DFT results

PBE0@PBE gives GaPO4(100) (I-4) (4.9 Å slab) a computed band gap of 5.69 eV. In experiments on bulk GaPO4 (P3121), the band gap is 7.1 eV.
Stillinger-Weber (force field) gives ordered HgS0.2Se0.8 (R3m) an elastic stiffness constant C44 of 17.82 GPa, a Poisson's ratio (Hill) of 0.339, an aggregate compressional wave velocity VP of 3.150 km s⁻¹, an aggregate shear-wave velocity VS of 1.556 km s⁻¹ and a Debye temperature ΘD from the average sound velocity of 172.3 K.
RPBE predicts that Y2Lu2O3S3 (Pm) has a computed band gap of 2.22 eV.
DFT-PBE gives the (11-20) surface of ScGaO3 (R-3) (5.2 Å film) an average distance from each atom to its closest neighbor of 1.938 Å, a slab thickness d between the centres of the outermost atoms of 4.416 Å and a min. internuclear distance of 1.834 Å.